Q: What does HSE06@PBE give for InGaN2 (Cm) (+3% uniaxial strain along [100])?
A: The calculated direct band gap is 1.132 eV.
As measured, In0.5Ga0.5N (alloy, wurtzite, P63mc) has a band gap of 1.75 eV (film, 295 K, optical absorption).

Q: What does DFT-PBEsol give for Ge2STe (Cm) (-2% biaxial strain in the (001) plane)?
A: The strain energy is 4.984 meV per atom and the avg. in-plane stress (+ = tension) is -1.700 GPa.

Task: estimate the SevenNet-l3i5 (machine-learned potential) result for fluorite ZrO2 (remark: without LO-TO splitting).
Answer: highest phonon wavenumber at q = 0 (without LO–TO splitting) 547 cm⁻¹
Experiment gives ZrO2 (monoclinic, P21/c) a highest zone-centre phonon of 753 cm⁻¹ (powder, Raman spectroscopy).

Q: What does PBEsol+D3 give for AsI3 (R-3) (at 1.5 GPa)?
A: The calculated direct band gap is 1.915 eV.